formula & symmetry & system & functional & result & experimental value \\
\hline
CsW2S6 & #227 & - & PBE & calculated density 4.584 g/cm³; average nearest-neighbour interatomic distance 2.546 Å; lattice parameter a 12.62 Å; average distance from the S site to its 2 nearest neighbors 2.374 Å & - \\
ReO3-type tungstic oxide & - & - & PBE & calculated density 6.899 g/cm³; average nearest-neighbour interatomic distance 1.911 Å; lattice parameter a 3.821 Å; closest interatomic contact involving tungsten 1.911 Å & a = 3.772 Å (powder); WO3 (monoclinic, P21/c): density = 7.2 g/cm³ \\
Tl2Ga2Se3Te & #160 & - & PBE+D3(BJ) & calculated density 6.684 g/cm³; average nearest-neighbour interatomic distance 2.630 Å; lattice parameter a 4.010 Å; cell length c 48.84 Å; average distance from the Tl site to its 4 nearest neighbors 2.753 Å & - \\
ZnMgBr2I2 & #25 & - & PBE+D3(BJ) & calculated density 4.189 g/cm³; average nearest-neighbour interatomic distance 2.555 Å; lattice parameter a 4.067 Å; b-axis length 4.098 Å; average distance from the Zn site to its 4 nearest neighbors 2.545 Å & - \\
CdHgZnTe3 & #44 & - & LDA & calculated density 6.756 g/cm³; average nearest-neighbour interatomic distance 2.701 Å; lattice parameter a 4.447 Å; b-axis length 4.455 Å; cell length c 18.89 Å; average distance from the Te site to its 4 nearest neighbors 2.728 Å & - \\
HfVO4 & #119 & spins alternating (001) planes & PBEsol & calculated density 6.648 g/cm³; average nearest-neighbour interatomic distance 1.947 Å & - \\
NiBe3 & #221 & - & PBEsol & calculated density 4.279 g/cm³; average nearest-neighbour interatomic distance 2.274 Å; lattice parameter a 3.216 Å; average distance from the Be site to its 12 nearest neighbors 2.274 Å & - \\
TaVO5 & #63 & - & r2SCAN & calculated density 4.665 g/cm³; average nearest-neighbour interatomic distance 1.810 Å; lattice parameter a 7.005 Å; b-axis length 8.953 Å; cell length c 7.081 Å; average distance from the V site to its 5 nearest neighbors 1.777 Å & - \\